Task: estimate the r2SCAN+D3(BJ) result for neutral antisite Cu on the Sb sublattice in orthorhombic AgCuSbS4 (Imma, no. 74) (28-atom cell, from the pure elements) (remark: doubtful: it includes the strain energy of another functional's geometry).
Answer: formation energy 1.5 eV

Q: What does PBEsol give for a (100)-oriented film of Ag4In5 (about 10 Å thick)?
A: The theoretical band gap is 0.0 eV.

Task: estimate the PBEsol result for trigonal BaGaAl (P3m1, no. 156).
Answer: density of states within about 0.4 eV of the Fermi level 0.700 states/eV per atom

Q: What does HSE06 give for Pb replacing Al in tetragonal FeAlSi (I4mm, no. 107) (1 in 9)?
A: The density of states within about 0.4 eV of the Fermi level is 0.112 states/eV per atom, the spin polarisation near the Fermi level is 95.60 %, the net spin moment of the cell is 10 μB and the largest spin moment on one atom is 1.760 μB.

Task: estimate the MN15 result for tetragonal LaOBiS2.
Answer: theoretical band gap 3.1 eV
In experiments on it, the band gap is 1.0 eV (tetragonal layered, CeOBiS2 type, powder, diffuse reflectance).

Q: What does HSEsol give for a (10-10)-oriented hexagonal Sr2NiCu surface (P6_3/mmc, no. 194) (3.6 Å film)?
A: The work function is 3.2 eV.

Q: What does PBEsol give for rutile tin dioxide (P4_2/mnm, no. 136)?
A: The volume is 12 Å³ per atom.
When it is measured, the volume is 11.92 Å³/atom (diffraction).

Q: What does PET-MAD-S 1.6+D3(BJ) (machine-learned potential) give for monoclinic In2Te4S (C2/m, no. 12) (remark: doubtful: the cell and its end members may not have kept one structure)?
A: The energy of mixing from In2Te5 and In2S5 in the C2/m structure is 112.0 meV/atom.

Task: estimate the HSE06 result for orthorhombic Cu9AlIn2 (Immm, no. 71) (remark: doubtful: it includes the strain energy of another functional's geometry).
Answer: formation energy -0.1 eV per atom

Q: What does PBEsol give for the (100) surface of K2LaReN4 (I-4) (15.2 Å film)?
A: The ionization potential is 3.6 eV.

Q: What does EAM (force field) give for tetragonal W4CoCuAl10 (P4/mmm, no. 123)?
A: The elastic constant C44 is 46.35 GPa and the Poisson's ratio (Hill average) is 0.391.

Task: estimate the r²SCAN result for a neutral Sn interstitial in tetragonal Y5SnTe4 (I4/m, no. 87) (30-atom cell, from the pure elements).
Answer: formation energy 3.5 eV

Task: estimate the LDA result for neutral antisite Hg on the In sublattice (next to 2 Hg and 4 Te) in monoclinic In4HgTe3 (P2/c, no. 13) (32-atom cell).
Answer: density of states within about 0.4 eV of the Fermi level 0.379 states/eV per atom

Q: What does r2SCAN+SOC give for the neutral Mo vacancy (next to 10 Mo and 4 Ta) in rhombohedral Ta2Mo5 (R-3m, no. 166) (28-atom cell, Ta-rich)?
A: The formation energy is 3.6 eV.

Q: What does rVV10 give for a neutral Se interstitial in 2H-vanadium diselenide (24-atom cell, V-rich)?
A: The formation energy is 3.4 eV.

Q: What does MACE-MPA-0 (machine-learned potential) give for CrMo3Fe16Rh4 (P-43m)?
A: The formation energy is 0.0 eV per atom.